hybrid DFT (HSE06) run on Ag₂GeS₃(010) (space group Cc), 6.0 Å film finished: computed direct gap Eg,dir = 2.477 eV [observed: bulk Ag2GeS3 (Cmc21): smallest direct gap = 2.13 eV (powder, UV-vis diffuse reflectance)]